Computed values

* Mn2Pd3Au2 [C2/m]: r2SCAN field gradient Vzz (Au) 5.42 ×10²¹ V/m², field gradient's asymmetry (Au) 0.96
* Ba2 Ir1 N2 [I4/mmm]: r2SCAN field gradient Vzz (Ir) -75.8 ×10²¹ V/m², field gradient's asymmetry (Ir) 0.00
* F13 Hf2 Na5 [C2/m], oxygen substitutional on fluorine, 2d site at (0, 0.5, 0.5), at the chemical potential limit giving the lowest defect formation energy: r2SCAN with HSE06 band edges formation energy with Fermi level at valence band top (charge 0) 1.82 eV
* ZrV2Ga4 [I4/mmm]: r2SCAN (remark: The state that began with all its spins parallel has lost its moments, and lies 106 meV per spin above this order in r2SCAN, which is far less than parallel spins do in the model. So its spins don't follow the model, and none of these values can be relied on) fastest magnon speed 290 km/s
* Rb2TiF6 [P63mc]: r2SCAN rms displacement along one axis at 0 K (Rb) 0.053 Å, rms displacement along one axis at 0 K (Ti) 0.047 Å, rms displacement along one axis at 0 K (F) 0.075 Å
* Al7 Au3 Pr1 [R-3c]: r2SCAN field gradient Vzz (Au) -6.50 ×10²¹ V/m², field gradient's asymmetry (Au) 0.78, quadrupole coupling size (Au) 85.9 MHz, highest NQR line (Au) 47.1 MHz
* cubic PbSe(100) covered by tetragonal MgF2(100): r2SCAN+rVV10 with HSE06 band edges (remark: this method missed its lab check) conduction offset (film less substrate) 2.50 eV
* GdCu3Fe4O12 [Im-3], at 600 K: r2SCAN+U frequency below which heat is carried (50%) 62 cm-1, frequency below which heat is carried (90%) 277 cm-1
* perovskite YScO3(110) with a trigonal GeO2(10-10) overlayer: r2SCAN+rVV10 shortest distance across 1.80 Å
* Y2CoRuSi2 [P-4m2]: r2SCAN energy above hull 4 meV/atom
* B33 HfPt [Cmcm]: PBE0 formation energy -1.3 eV per atom [measured: formation enthalpy = -226 kJ/mol (experimental value quoted from Gachon et al.)]
* Al5 Ca1 Ir2 [Immm], 193Ir Mössbauer parameters: r2SCAN quadrupole splitting (Ir) 2.63 mm/s, field gradient Vzz (Ir) 16.8 ×10²¹ V/m², field gradient's asymmetry (Ir) 0.29